{"compound": "hafnium(IV) nitride", "space_group": "Fd-3m", "lab value": "Hf3N4 (I-43d): volume = 10.75 Å³/atom (diffraction)", "method": "DFT-PBE", "volume per atom [Å3/atom]": 13.4}
{"compound": "Ba2SnS4", "space_group": "Ama2", "method": "HSE06@PBE", "calculated VBM–CBM gap [eV]": 3.39}
{"compound": "Al2CoCu", "space_group": "P4/mmm", "system": "+0.8% strain applied along the [110] axis", "method": "DFT-PBEsol", "strain averaged over the two transverse directions [%]": -0.263}
{"compound": "VSe", "space_group": "Cmcm", "method": "DFT-PBEsol", "largest single-site spin moment (m_max) [Bohr magnetons]": 2.079}